{"formula": "Cr2GaC MAX phase", "sg": "P63/mmc", "xc": "PBEsol", "average DOS within approximately ±0.4 eV of the Fermi level [states/eV per atom]": 0.898}
{"formula": "M'-type gadolinium tantalate", "case": "substitutional Cd on the Gd site (Cd_Gd), 1-in-4 replacement", "xc": "PET-OMat-S (machine-learned potential)", "substitution energy E_sub [eV]": 7.73}
{"formula": "chalcopyrite CuBS₂", "case": "substitutional Ta on the Cu site (Ta_Cu), 1-in-8 replacement", "xc": "PET-OMat-S (machine-learned potential)", "substitution energy E_sub [eV]": 3.82}
{"formula": "Sc₂SiS", "case": "thin film exposing the (112̄0) face, approx. thickness: 7 Å, orientation: {110} (parent cubic basis), substitution: Y for outermost Sc", "xc": "mTASK", "remark": "doubtful", "average DOS within approximately ±0.2 eV of the Fermi level [states/eV per atom]": 0.245}
{"formula": "RuAgBi2O6", "sg": "R3", "xc": "r2SCAN", "maximum spin magnetic moment on a single atom [μ_B]": 1.643}
{"formula": "CdFr₂Se₂", "sg": "Ibam", "case": "substitutional Ga on the Cd site (Ga_Cd), 1-in-6 replacement", "xc": "r2SCAN+D4", "remark": "doubtful: it includes the strain energy of another functional's geometry", "substitution energy E_sub [eV]": 1.13}
{"formula": "CsCu2Cl2I", "sg": "P21/m", "case": "neutral Cl interstitial, 24-atom cell, from the pure elements", "xc": "r2SCAN+D3(BJ)", "remark": "doubtful: it includes the strain energy of another functional's geometry", "E_f [eV]": -0.17}
{"formula": "AlGa₂N₂As", "sg": "Imm2", "case": "(100) surface, 6.8 Å thick layer", "xc": "vdW-DF-cx", "average DOS within approximately ±0.2 eV of the Fermi level [states/eV per atom]": 0.074}
{"formula": "Ti4CoAl3", "sg": "Cm", "case": "(010) surface, 6.0 Å film", "xc": "r2SCAN+rVV10", "remark": "doubtful: it includes the strain energy of another functional's geometry", "surface formation energy [J m⁻²]": 2.07}
{"formula": "Ti₆O₇", "sg": "C2/m", "case": "substitutional N on the O site (N_O) (site 3 of 4), 1-in-14 replacement", "xc": "r2SCAN", "substitution energy E_sub [eV]": 2.81}
{"formula": "ScPt2Sn", "sg": "P63/mmc", "xc": "r2SCAN", "a [angstrom]": 4.447, "c [angstrom]": 8.708}
{"formula": "ZnCu₂Sr₂O₂Se₂", "sg": "I4/mmm", "lab value": "band gap = 2.16 eV (powder, diffuse reflectance)", "xc": "HSE06", "theoretical band-gap energy [eV]": 1.89}